DFT results

ordered AlAs0.25P0.75 [P-43m] ((111)-plane biaxial strain: -0.75%) was studied in MACE-MPA-0 (machine-learned potential), where its cell volume per atom equals 21.1 Å^3/atom.

Mn3PtCo2Sb3 [P3m1] was studied in GGA-PBEsol, where its cell volume per atom equals 16.8 Å^3/atom.

CSi2O6 [C222] was studied in GGA-PBE, where its cell volume per atom equals 11.8 Å^3/atom.

TiNbMo2 [Imm2] (-2.25% biaxial strain in the (001) plane) was studied in GGA-PBE, where its cell volume per atom equals 16.1 Å^3/atom.

theta-alumina ((001)-plane biaxial strain: +0.8%) was studied in GGA-PBE, where its cell volume per atom equals 9.7 Å^3/atom. Measurements on unstrained Al2O3 (C2/m) find a volume of 9.37 Å³/atom (diffraction).

B2 N1 Sb1 [Amm2] was studied in PBE+D3(BJ), where its cell volume per atom equals 13.6 Å^3/atom.

Within WC, cristobalite-type boron phosphate is found to have a cell volume per atom of 10.7 Å^3/atom. Measurements on it find a volume of 10.38 Å³/atom (diffraction).

Within GGA-PBEsol, Mg2 Na4 S3 Se1 [Fmm2] (+1.5% uniaxial deformation along [010]) is found to have a cell volume per atom of 25.4 Å^3/atom.

indium arsenide [P63/mmc] (at 4 GPa) was studied in GGA-PBEsol, where its cell volume per atom equals 21.8 Å^3/atom. As measured, InAs (F-43m) at ambient pressure has a volume of 27.79 Å³/atom (diffraction).

Na2 Nb1 O6 Ta1 [Fm-3m] (-1% uniaxial deformation along [110]) was studied in r²SCAN, where its cell volume per atom equals 12.3 Å^3/atom.

Al1 Ga3 In2 Sb6 [P3m1] was studied in GGA-PBEsol, where its cell volume per atom equals 30.7 Å^3/atom.

H5 K3 Zn1 [I4/mcm] was studied in PET-OMat-S (machine-learned potential), where its cell volume per atom equals 17.8 Å^3/atom. Measurements on it find a volume of 17.83 Å³/atom (diffraction).

Co1 Ni1 O2 [R-3m] ((0001)-plane biaxial strain: -3.6%) was studied in SevenNet-l3i5 (machine-learned potential) (remark: doubtful: it relaxed to a cell whose proportions differ from the given one's by over 8%), where its cell volume per atom equals 9.4 Å^3/atom.

Within GFN1-xTB (tight binding), wurtzite gallium nitride is found to have a cell volume per atom of 13.0 Å^3/atom. In experiments on it, the volume is 11.52 Å³/atom (diffraction).

α-Si3N4 [P31c] was studied in SevenNet-0+D3(BJ) (machine-learned potential), where its cell volume per atom equals 10.5 Å^3/atom. In the lab, it shows a volume of 10.49 Å³/atom (diffraction).

Within r²SCAN, In1 Ti1 [Pm-3m] is found to have a cell volume per atom of 19.3 Å^3/atom.

Within GGA-PBE, Cu2 Ni1 Ru1 [Cm] ((100)-plane biaxial strain: -1%) is found to have a cell volume per atom of 12.1 Å^3/atom.

ordered Ta0.75Nb0.25C [Cmmm] was studied in GGA-PBE, where its cell volume per atom equals 11.1 Å^3/atom.

Ruddlesden-Popper barium orthostannate ((001)-plane biaxial strain: -1.2%) was studied in GGA-PBE, where its cell volume per atom equals 16.7 Å^3/atom. In the lab, unstrained Ba2SnO4 (I4/mmm) shows a volume of 16.17 Å³/atom (diffraction).

Within GGA-PBE, magnesium metagermanate ilmenite is found to have a cell volume per atom of 10.3 Å^3/atom. Measurements on MgGeO3 (R-3) find a volume of 9.67 Å³/atom (diffraction).

Within LDA, O2 Pb1 Sn1 [R3m] ((0001)-plane biaxial strain: +3%) is found to have a cell volume per atom of 18.0 Å^3/atom.

Within GGA-PBE, ZrTiO4 [Cmmm] (-1.5% uniaxial strain along [001]) is found to have a cell volume per atom of 11.8 Å^3/atom.

Within PET-OMat-S (machine-learned potential), ordered Ta0.25Nb0.75O2 [Pmmm] is found to have a cell volume per atom of 12.2 Å^3/atom.

Br5 I1 Pb1 Rb2 Sn1 [Pmmm] was studied in revPBE+D3(BJ), where its cell volume per atom equals 41.9 Å^3/atom.